| formula | space group | system | lab value | theory | remark | result |
|---|---|---|---|---|---|---|
| Nb3MoN4 | P-6m2 | +0.5% biaxial strain in the (0001) plane | - | CHGNet 0.3.0 (machine-learned potential) | - | volume 11 Å³/atom |
| TiCo5Ge4 | #123 | - | - | GGA-PBEsol | - | density 8.720 g/cm³; mean distance to the nearest neighbour 2.498 Å; lattice constant a 2.939 Å; lattice constant c 13.96 Å; mean distance from the Ge site to its 14 nearest neighbours 2.671 Å |
| BiF3 (bismuth trifluoride) | #194 | at a pressure of 7.5 GPa | BiF3 (Fm-3m) at ambient pressure: volume 12.09 Å³/atom (295 K, diffraction) | PET-OMAD-S (machine-learned potential) | - | volume 12 Å³/atom |
| PuBr3 (plutonium tribromide) | - | 2D sheet | - | GGA-PBEsol | doubtful | work function 5.4 eV |
| rhombohedral La2MnNiO6 | #148 | - | - | GGA-PBEsol | - | formation energy -2.6 eV/atom |
| TaSn2Pt2Se10 | #12 | - | - | MACE-MPA-0 (machine-learned potential) | doubtful: it includes the strain energy of another functional's geometry | formation energy -0.4 eV/atom |
| Fe5Ir | #38 | - | - | GGA-PBEsol | doubtful | longest distance from Fe to its first shell of neighbours 2.618 Å |
| ordered Cd0.75Zn0.25S0.75Te0.25 | #156 | -1% axial strain in the [11-20] direction | - | Stillinger-Weber (force field) | - | volume 25 Å³/atom |
| TiCr2B4 | #71 | - | - | r²SCAN | - | density 5.545 g/cm³; mean distance to the nearest neighbour 1.953 Å; lattice constant a 2.971 Å; lattice constant b 3.026 Å; lattice constant c 13.00 Å; mean distance from the Ti site to its 12 nearest neighbours 2.325 Å |
| Li3MgRh4Zn4 | Cm | - | - | GGA-PBEsol | - | formation energy -0.3 eV/atom |
| K3TaSe3Te | Cmc21 | - | - | HSE12s | - | calculated smallest direct gap 2.513 eV |
| Zn2In2S5 | #160 | -2.25% (11-20) biaxial strain, out-of-plane dimension fixed | - | SevenNet-l3i5+D3(BJ) (machine-learned potential) | - | energy relative to the unstrained cell 9.666 meV/atom; mean in-plane stress, positive in tension -3.348 GPa |